Formula, Space group, Case, Theory, Remark, Result, experiment
Ta₃GaB₃, Imm2, -, DFT (PBEsol), -, incompressibility 191 GPa, -
CaCd₂Zn₂Te₅, R3m, -, DFT-LDA, -, enthalpy of formation -0.55 eV per atom, -
GaAl₅PAs₅, P3m1, -, DFT-LDA, -, enthalpy of formation -0.48 eV per atom, -
Cs₂RbWO₃F₃, R3, -, PET-OMat-S (machine-learned potential), -, modulus of rigidity (Hill average) 14.64 GPa; polycrystalline Young's modulus (Hill) 37.77 GPa; elastic tensor component C11 48.76 GPa; elastic tensor component C12 20.03 GPa; elastic tensor component C13 22.06 GPa; elastic tensor component C33 43.72 GPa, -
cubic perovskite CsCaBr3, Pm-3m, -, PBE0, -, computed lowest direct bandgap 6.689 eV, -
hexagonal TaSi₂, -, -, MACE-MPA-0 (machine-learned potential), -, mean atomic volume 14.5 Å³/atom, volume = 14.47 Å³/atom (diffraction)
beta-PbO₂, -, uniaxial [100] strain of -1.5%, SOGGA, "doubtful: the cells may differ in a second way, such as a distortion that only some of them made, so their differences needn't come from the stated change", lowest optical phonon frequency at Γ (imaginary shown as negative) 73.89 cm^-1, -
ZrTiVN3, P312, -, PET-OMat-S (machine-learned potential), -, elastic tensor component C44 133.9 GPa; ν (Hill average) 0.267; aggregate compressional wave velocity VP 8.341 km s⁻¹; aggregate shear-wave velocity VS 4.701 km s⁻¹; Debye temperature from elastic wave velocities 710.2 K, -
Au2S2IBr, P1, -, r²SCAN+D3(BJ), -, mean atomic volume 26.6 Å³/atom, -
BeCd₃SeTe₃, Pmm2, -, DFT (PBEsol), -, mh* (harmonic average over directions) 0.179 mₑ; modulus of rigidity (Hill average) 17.18 GPa; polycrystalline Young's modulus (Hill) 46.00 GPa; ν (Hill average) 0.339; aggregate compressional wave velocity VP 3.508 km s⁻¹, -
Rb₄TeHI, I4mm, -, r²SCAN+D3(BJ), doubtful: it includes the strain energy of another functional's geometry, enthalpy of formation -1.16 eV per atom, -
Sc₃Rh₂, P3̄m1, -, PET-OMat-S (machine-learned potential), -, elastic tensor component C44 38.63 GPa; ν (Hill average) 0.378; aggregate compressional wave velocity VP 4.922 km s⁻¹; aggregate shear-wave velocity VS 2.178 km s⁻¹; Debye temperature from elastic wave velocities 270.4 K, -
BaSr3Hg4In4, Pm, -, BEEF-vdW, -, mean atomic volume 31.9 Å³/atom, -
Cs₂NaIrCl₆, Fm3̄m, uniaxial [110] strain of +0.8%, DFT (PBEsol), -, mean atomic volume 26.7 Å³/atom, -
BaCaGa₄O₈, Imm2, under an applied pressure of 15 GPa, HISS, -, computed lowest direct bandgap 6.220 eV, -
Lu₃GeSe₂, Immm, -, DFT (PBEsol), -, incompressibility 82 GPa, -
PtSi4C4Sn, P3m1, +1% biaxial strain in the (11-20) plane, BLYP, -, mean atomic volume 13.9 Å³/atom, -
Pb2MgSSe2, Imm2, -, HSEsol+SOC, -, mean atomic volume 24.7 Å³/atom, -
RhPt₂Zn, Cmmm, (001)-plane biaxial strain: -4.5%, r2SCAN meta-GGA, -, average electron speed at the Fermi level 4.826 10⁵ m/s; ΔE vs. the undeformed cell 74.18 meV atom⁻¹; half-trace of the in-plane stress tensor (compression negative) -16.62 GPa, -
FeO, P4₂/mmc, same cell size and shape as CuO, HSE06 hybrid DFT, -, highest spin moment of any atom 3.534 Bohr magnetons, "FeO (Fm-3m): ordered moment = 4.03 μB (for Fe, for the composition Fe₀.₉₉O, at 8 K, by neutron diffraction, on a powder)"
Ti₄Se₅, I4/m, -, MACE-MPA-0 (machine-learned potential), -, mean atomic volume 18.9 Å³/atom, -
KBiSTe, R3m, -, DFT-LDA, -, incompressibility 37 GPa, -
ZrReSeTe3, P3m1, -, rVV10, -, enthalpy of formation -0.36 eV per atom, -
WZrMo₂S₈, P6̄m2, -, rVV10, -, incompressibility 54 GPa, -